Computed values

compound  space group  observed  theory  atomic volume [Å³/atom]
rock-salt LiCl  Fm-3m  volume 17.00 Å³/atom (diffraction)  DFT-r2SCAN  17